{"compound": "Na₂CuBr₄", "space_group": "Cmmm", "method": "PBEsol+SOC", "net magnetization [μB/atom]": 0.14}
{"compound": "Nb₄Co₃", "space_group": "P6/mmm", "method": "r2SCAN+rVV10", "density of electronic states g(E) within roughly 0.2 eV on either side of the Fermi level [states/eV per atom]": 0.901}
{"compound": "MnFeIr₂Co₂In₂", "space_group": "P4̄m2", "method": "DFT-PBEsol", "enthalpy of formation [eV atom⁻¹]": 0.03}
{"compound": "Hg3MgS2Se2", "space_group": "Cmm2", "method": "DFT-r2SCAN", "bulk modulus B [GPa]": 54}
{"compound": "CaNb₂S₆", "space_group": "C2/m", "method": "DFT-PBEsol", "enthalpy of formation [eV atom⁻¹]": -1.05}
{"compound": "dinitrogen monoxide (N₂O)", "space_group": "Pnma", "system": "under 4 GPa pressure", "method": "PET-OMAD-S+D3(BJ) (machine-learned potential)", "volume per atom [Å3/atom]": 11.5}
{"compound": "La₄Al₃Cd", "space_group": "C2/m", "method": "PET-OMAD-S (machine-learned potential)", "lowest zone-center optical phonon frequency (negative if imaginary) [cm⁻¹]": 73.68}
{"compound": "NaLiAuF₆", "space_group": "P3̄1c", "system": "lattice fixed to that of NaLiCuF₆", "method": "PBEsol+U", "remark": "doubtful: the average over energy may be far from the value at the Fermi level itself, and can even change the other way", "density of electronic states g(E) within roughly 0.4 eV on either side of the Fermi level [states/eV per atom]": 0.609}
{"compound": "MnCu4S5", "space_group": "I-4", "system": "-1% biaxial strain in the (001) plane", "method": "BEEF-vdW", "density of electronic states g(E) within roughly 0.2 eV on either side of the Fermi level [states/eV per atom]": 0.494, "spin polarisation in the vicinity of the Fermi level [%]": 32.57, "max. atomic spin moment ms [Bohr magnetons]": 1.810}
{"compound": "FeB", "space_group": "Pnma", "system": "spins parallel", "method": "DFT-PBEsol", "max. atomic spin moment ms [Bohr magnetons]": 1.165, "density of electronic states g(E) within roughly 0.4 eV on either side of the Fermi level [states/eV per atom]": 0.806, "spin polarisation in the vicinity of the Fermi level [%]": -67.07, "experiment": "FeB (Pnma): ordered moment = 1.1 μB (for Fe, 4 K, magnetisation)"}
{"compound": "Ni5LiP", "space_group": "P4/mmm", "method": "DFT-PBEsol", "calculated E_gap [eV]": 0.00}
{"compound": "Ti4InAs3", "space_group": "P63/mmc", "system": "+1% biaxial strain in the (11-20) plane", "method": "DFT-r2SCAN", "unit cell dimension a [Å]": 3.615, "cell length c [Å]": 26.49, "density [g/cm^3]": 5.940, "nearest-neighbor distance averaged over all atoms [Å]": 2.587, "minimum first-shell coordination distance d_min of In [Å]": 2.985, "distance from In to its farthest first-shell neighbor [Å]": 2.994}
{"compound": "Ca₂MnI₆", "space_group": "P3̄1m", "system": "under 0.5 GPa pressure", "method": "evGW0@r2SCAN", "calculated E_gap [eV]": 4.96}
{"compound": "Ga₃B₂As₄Sb", "space_group": "Cm", "method": "DFT-HSE06", "calculated Eg^dir [eV]": 1.338}
{"compound": "Mg2ZnAl", "space_group": "P63/mmc", "method": "DFT (LDA)", "volume per atom [Å3/atom]": 18.1}
{"compound": "NiO2", "space_group": "P42/mnm", "method": "MS0", "remark": "doubtful: it includes the strain energy of another functional's geometry", "total energy with respect to the P3̄m1 structure [meV atom⁻¹]": 122.5}
{"compound": "Sc₂InSbO₆", "space_group": "R3", "system": "lattice fixed to that of Sc₂BiSbO₆", "method": "DFT-r2SCAN", "calculated E_gap [eV]": 1.98}
{"compound": "RuPd₃", "space_group": "Pm3̄m", "method": "LDA (VWN)", "density of electronic states g(E) within roughly 0.2 eV on either side of the Fermi level [states/eV per atom]": 1.588}
{"compound": "LiTiPtGa", "space_group": "F-43m", "method": "DFT (LDA)", "enthalpy of formation [eV atom⁻¹]": -0.85}
{"compound": "Ni₄Cu₃In₃", "space_group": "P2/m", "method": "DFT-r2SCAN", "enthalpy of formation [eV atom⁻¹]": 0.05}
{"compound": "Sb₄Al₃PAs₆", "space_group": "R3m", "method": "DFT-r2SCAN", "volume per atom [Å3/atom]": 30.2}
{"compound": "B2 ScRu", "method": "DFT (LDA)", "calculated E_gap [eV]": 0.00}
{"compound": "Ce₂PdIn₈", "space_group": "P4/mmm", "system": "under 2 GPa pressure", "method": "DFT-PBEsol", "max. atomic spin moment ms [Bohr magnetons]": 0.451}
{"compound": "Cd₅S₄Te", "space_group": "I4̄", "method": "DFT-r2SCAN", "enthalpy of formation [eV atom⁻¹]": -0.73}
{"compound": "Fe7Ni3", "space_group": "C2/m", "system": "+1% uniaxial strain along [001]", "method": "PBEsol+DMFT", "largest lasting magnetic moment of any d shell in the paramagnetic regime [Bohr magnetons]": 1.648, "largest instantaneous d-electron local moment [Bohr magnetons]": 2.306, "quasiparticle mass enhancement factor m*/mb": 3.522}
{"compound": "Ba₂PbS₃", "space_group": "P3̄m1", "system": "ordering with P3̄m1 symmetry, 17% of pairs unlike", "method": "DFT (LDA)", "remark": "doubtful: it includes the strain energy of another functional's geometry", "energy relative to the P3̄m1 ordering with 33% unlike pairs [meV atom⁻¹]": 0.146}
{"compound": "Sc2Te3", "space_group": "Fddd", "system": "+2.4% shear strain between [100] and [001]", "method": "DFT-r2SCAN", "calculated E_gap [eV]": 0.35}
{"compound": "SrLu₂HfO₆", "space_group": "R3̄", "system": "+1% (0001) biaxial strain", "method": "DFT-HSE06", "volume per atom [Å3/atom]": 15.2}
{"compound": "potassium bromoplatinate (K₂PtBr₆)", "space_group": "P4/mnc", "system": "biaxially strained by +2.25% in the (001) plane, cell otherwise fixed", "method": "DFT-PBEsol", "calculated E_gap [eV]": 1.35}
{"compound": "Ta4IrMg3", "space_group": "Pmmm", "method": "SevenNet-0 (machine-learned potential)", "enthalpy of formation [eV atom⁻¹]": 0.10}
{"compound": "Al₆P₂AsSb₃", "space_group": "P3m1", "method": "DFT-PBEsol", "volume per atom [Å3/atom]": 25.1}
{"compound": "Ga₂B₂As₃Sb", "space_group": "P3m1", "system": "+1% (101̄0) biaxial strain", "method": "PBEsol+D3(BJ)", "density of electronic states g(E) within roughly 0.2 eV on either side of the Fermi level [states/eV per atom]": 0.196}